Simulation summary

Substitutional cadmium on the aluminum site (next to 6 Al and 6 V) in TiV3Al2C2 (#156) (1 of 8 replaced) was studied in PBEsol, where its density of states within about 0.4 eV of the Fermi energy equals 0.502 states/eV per atom. Substitutional niobium on the hafnium site (site 2 of 2) in Hf2GeSiO8 (#5) (1 of 4 replaced) was studied in PBE (remark: doubtful: it relaxed to a cell whose proportions differ from the given one's by over 8%), where its total magnetization of the cell equals 0.999 μ_B and its largest atomic spin magnetic moment equals 0.770 μ_B. Within PET-MAD-S 1.6 (machine-learned potential), the (10-10) facet of GaSe (#194) (slab thickness = 9.8 Å) is found to have a specific surface energy of 0.2 J/m2. Within PBEsol, substitutional antimony on the silicon site in Hf2SnSiO8 (#119) (1 of 4 replaced) is found to have a unit cell dimension a of 6.713 Å, a unit cell dimension c of 6.491 Å, a ⟨d⟩ from the doped site to its 4 NNs of 1.945 Å and a per-atom volume change ΔV/V_0 of 2.286 %. MgSO4 (Cmcm) was studied in r2SCAN, where its unit cell dimension a equals 6.399 Å, its lattice parameter b equals 7.052 Å, its unit cell dimension c equals 6.073 Å, its density equals 2.917 g/cm^3, its mean nearest-neighbor separation equals 1.558 Å and its mean separation ⟨d⟩ between magnesium and its 6 closest neighbors equals 2.080 Å. As measured, it has a = 5.175, b = 7.876, c = 6.495 Å (300 K, neutron powder diffraction, on the paper's own axes) and a density of 2.93 g/cm³. The (11-20) facet of Zn5S3Se2 (#160) (slab thickness = 5.8 Å) was studied in PBE+D3, where its ionization potential equals 6.1 eV. The (010) surface of Ta2As3P (Cm) (8.3 Å film) was studied in r2SCAN (remark: doubtful: it includes the strain energy of another functional's geometry), where its specific surface energy equals 1.8 J/m2. Within PBEsol, tetragonal zircon BiVO4 (I41/amd) is found to have a unit cell dimension a of 7.303 Å, a unit cell dimension c of 6.412 Å, a density of 6.290 g/cm^3, a mean nearest-neighbor separation of 1.828 Å and a mean separation ⟨d⟩ between bismuth and its 8 closest neighbors of 2.439 Å. Experiment gives it a = 7.3, c = 6.457 Å (zircon) and a density of 6.25 g/cm³ (dreyerite, X-ray). Cd2TeSe (#115) was studied in bond-order (force field), where its atomic volume equals 31 Å³/atom. Within LDA, the (010) facet of Cs2KRbS6 (#8) (slab thickness = 7.6 Å) is found to have an electron affinity χ of 3.0 eV. A neutral sulfur vacancy in orthorhombic PdS2 (24-atom supercell) was studied in rev-vdW-DF2, where its mean outward NN displacement Δr around the defect equals -0.122 Å and its largest displacement magnitude among host-lattice atoms equals 0.381 Å. Zr3Ga2 (#127) was studied in RPBE, where its density of states within about 0.2 eV of the Fermi energy equals 1.078 states/eV per atom. Within PBE, the (010) facet of IrNiSi2 (#31) (slab thickness = 10.5 Å) is found to have a mean nearest-neighbor separation of 2.344 Å, a film thickness (nucleus to nucleus) of 9.452 Å and a separation of the closest pair of atoms of 2.301 Å. A neutral gallium vacancy in 3C-GaP (32-site supercell, μ_P at the P-rich limit) was studied in PET-OMat-S (machine-learned potential), where its defect formation enthalpy ΔH_f equals 3.5 eV. Within PBEsol, substitutional platinum on the cobalt site (site 2 of 4) in Ti2NbCo8Al (#25) (1 of 16 replaced) is found to have a unit cell dimension a of 4.688 Å, a lattice parameter b of 4.640 Å, a unit cell dimension c of 6.616 Å, a ⟨d⟩ from the doped site to its 6 NNs of 2.457 Å and a per-atom volume change ΔV/V_0 of 2.281 %. A (100)-oriented slab of LaCoSi (~8 Å thick, indexed on the ordered crystal's axes, outermost Si replaced by Ga) was studied in PBE, where its density of states within about 0.2 eV of the Fermi energy equals 0.946 states/eV per atom.